First-principles data

| compound | space group | system | method | remark | result | expt. |
|---|---|---|---|---|---|---|
| C₈H₆N₂O₂Te₄ | P1̄, No. 2 | +2% biaxial strain in the (010) plane | r2SCAN+D3(BJ) | - | longest H–X distance (X = first-shell neighbor) 1.091 Å | - |
| AgSb₂PSe₂ | I4̄m2, No. 119 | - | DFT (r2SCAN) | - | average volume per atom 26.7 A^3/atom | - |
| GaCdBi₂ | Fm3̄m, No. 225 | - | rMS-RPBEl | doubtful | electronic density of states near the Fermi level (within about 0.2 eV) 0.469 states/eV per atom; mean Fermi velocity ⟨vF⟩ 9.987 10⁵ m/s | - |
| SrPtGa₂Si | I4mm, No. 107 | - | DFT (PBEsol) | - | electronic density of states near the Fermi level (within about 0.2 eV) 0.396 states/eV per atom | - |
| L12 TiPt3 | Pm-3m | +0.5% uniaxial strain along [001] | DFT (r2SCAN) | doubtful | electronic density of states near the Fermi level (within about 0.2 eV) 0.386 states/eV per atom | - |
| CuAgAsO3 | Pc | - | DFT (PBEsol) | doubtful | harmonic mean of the directional hole effective masses 2.979 m₀ | - |
| Fe5Pt4Ni | P4/mmm | - | OFR2 | - | net magnetic moment μ 1.67 Bohr magnetons per atom | - |
| Ti₂Pd₂GeSi | Pmc2₁, No. 26 | - | DFT (PBEsol) | - | bulk modulus 175 GPa | - |
| Au₂Ag₆P | Immm, No. 71 | - | BEEF-vdW | - | electronic density of states near the Fermi level (within about 0.2 eV) 0.333 states/eV per atom | - |
| Mn2Ir2Co2GaSi | P-4m2 | +1.5% biaxial strain in the (001) plane | DFT (PBEsol) | - | cell parameter a 4.166 Å; lattice constant c 5.737 Å; ρ 11.84 g cm⁻³; mean nearest-neighbour distance 2.511 Å; shortest bond length from Mn to its first coordination sphere 2.492 Å; longest Mn–X distance (X = first-shell neighbor) 2.567 Å | - |
| TiPt₈ | I4/mmm, No. 139 | - | DFT (r2SCAN) | - | cell parameter a 8.359 Å; lattice constant c 3.915 Å; ρ 19.53 g cm⁻³; mean nearest-neighbour distance 2.730 Å; shortest bond length from Ti to its first coordination sphere 2.738 Å; longest Ti–X distance (X = first-shell neighbor) 2.751 Å | a = 8.312, c = 3.897 Å (diffraction) |
| Ag₄Sn | C2/m, No. 12 | - | MACE-MPA-0 (machine-learned potential) | doubtful | elastic constant C44 27.50 GPa; ν_VRH 0.379; vL (polycrystal) 3.121 km/s; transverse wave speed cT in a polycrystalline solid 1.379 km/s; Debye temperature from elastic constants 173.2 K | - |